Calculated properties

compound  space group  system  functional  remark  result  measured
ordered GaP0.4As0.2Sb0.4  Imm2  -  hybrid DFT (HSE06)  -  computed band gap 0.96 eV  -
VAgZn6  P4/mmm  -  DFT (r2SCAN)  -  density 8.001 g/cm³; mean distance to the nearest neighbour 2.662 Å; lattice constant a 4.004 Å; lattice constant c 7.133 Å; mean distance from the V site to its 12 nearest neighbours 2.705 Å  -
ordered Cs0.5K0.5InF3  R3  -  DFT (PBEsol)  -  computed smallest direct gap 3.207 eV  -
TiMnPt2 intermetallic  P4/mmm  same cell size and shape as ZrMnPt2  DFT (PBEsol)  doubtful  net moment 0.71 μB per atom  -
Mg3Sn4GeO8  Pm  -  r2SCAN+rVV10  doubtful  hole mass (harmonic mean over directions) 1.435 m_e  -
hafnium tin platinum sulfide (HfSn2PtS8)  P3m1  ε_biax = +2.4% in the (0001) plane  B1WC  -  onset of strong absorption (10 per μm) 2.534 eV; reflectance at 589 nm 29.94 %; refractive index at 589 nm 3.416; extinction coefficient at 589 nm 0.049; refractive index at 193 nm 2.611; extinction coefficient at 193 nm 1.870  -
Sr2Fe4GeP3  Amm2  -  vdW-DF3-opt2  -  computed band gap 0.00 eV  -
simple hexagonal Si  P6/mmm  started as P6/mmm  OFR2  -  volume 15.0 Å³ per atom  Si (Fd-3m): volume = 20.02 Å³/atom (diffraction)
Pt2Ni3CuAl6  Amm2  -  SCAN  doubtful: it includes the strain energy of another functional's geometry  energy of formation -0.85 eV per atom  -
ReMoS2Se2  R3m  -  DFT (LDA)  -  computed band gap 0.00 eV  -
MnPt3Ni4 intermetallic  P4/mmm  ε_biax = +1% in the (001) plane  PET-OMat-S (machine-learned potential)  not the ground state  energy relative to the unstrained cell 1.696 meV/atom; mean in-plane stress, positive in tension 2.021 GPa  -
scandium silver chromium oxide (ScAgCr2O8)  I-4m2  external pressure of 12 GPa  MACE-MPA-0 (machine-learned potential)  -  volume 11.8 Å³ per atom  -
TiNb2Si2  P4/mbm  -  DFT (r2SCAN)  -  volume 15.5 Å³ per atom  -
VNb3C2N2  P3m1  -  vdW-DF3-opt2  -  energy of formation -0.79 eV per atom  -
C3H3IN2O3  P21/m  -  DFT (LDA)  -  mean electron mass 4.90 electron masses  -
TiRuAl2  F-43m  +2.25% biaxial strain in the (111) plane, other dimensions held  MVS  -  mean electron mass 0.46 electron masses  -
HT-TiPtGe  -  ε_biax = -0.75% in the (001) plane  DFT (r2SCAN)  -  volume 15.5 Å³ per atom  -
VGeO4  Pmmn  -  hybrid DFT (HSE06)  -  computed band gap 2.71 eV  -
Cu2BiScSe4  Amm2  -  DFT (PBEsol)  doubtful: the gap is so narrow that the bands may be inverted  hole mass (harmonic mean over directions) 0.582 m_e  -
Sc2Ga3 intermetallic  Immm  ε_biax = +1% in the (100) plane  PET-OMAD-S (machine-learned potential)  -  energy relative to the unstrained cell 1.596 meV/atom; mean in-plane stress, positive in tension 1.351 GPa  -
Sn7Ge5C2  Cm  -  AM05  -  computed band gap 0.00 eV  -
Ir5Mn intermetallic  Pm  external pressure of 4 GPa  DFT (PBEsol)  -  density 20.82 g/cm³; mean distance to the nearest neighbour 2.635 Å; mean distance from the Mn site to its 12 nearest neighbours 2.650 Å  -
Sc2Hf2CoIrCu2  P-4m2  (100) plane strained biaxially by +4.5%, remaining dimensions unchanged  DFT (r2SCAN)  -  computed band gap 0.00 eV  -
strontium tin zirconium oxide (SrSnZr2O6)  R3  external pressure of 4 GPa  DD-r2SCANH  -  computed band gap 4.30 eV  -
C24H12B2N4S4  P-1  at 1.5 GPa  HSE06+D3(BJ)  without LO-TO splitting  top optical phonon 3255 cm⁻¹  -
ordered SrHf0.5Ti0.5O3  I4/m  shear strain of +4.5% between the [001] and [110] directions  MACE-MPA-0 (machine-learned potential)  -  energy relative to the unstrained cell 6.738 meV/atom; shear stress 4.120 GPa  -
Sc3CoIn2 intermetallic  P4/mmm  external pressure of 5 GPa  PBEsol+SOC  doubtful  largest spin moment on one atom 0.552 μB  -
Ti6Mo7 intermetallic  R-3m  -  MACE-MPA-0 (machine-learned potential)  without LO-TO splitting  top optical phonon 259 cm⁻¹  -
ordered SrSi0.5Ge0.5H6  R-3m  (0001) plane strained biaxially by +2.4%, remaining dimensions unchanged  SOGGA  doubtful  hole mass (harmonic mean over directions) 0.597 m_e  -
NpAl3 intermetallic  Pm-3m  uniaxial [110] strain of +3%  DFT (r2SCAN)  not the ground state  volume 19.6 Å³ per atom  -
Mg3ZnSe2Te2  Pmm2  -  WC  -  mean electron mass 0.16 electron masses  -
Co3Al2 intermetallic  P4/mmm  ε_biax = +0.5% in the (001) plane  OFR2  -  computed band gap 0.00 eV  -